Calculated properties

When AlBP2 in P3m1 (biaxial ε_∥ = +1%, (11-20) plane) is calculated with HSE06@PBE, the computed E_g (direct) is 2.012 eV.
When hexagonal Li3Sb in P63/mmc is calculated with GW (G0W0@PBE), the computed E_g (direct) is 2.576 eV. In the lab, Li3Sb (Fm-3m) shows a smallest direct gap of 3.1 eV (film, optical).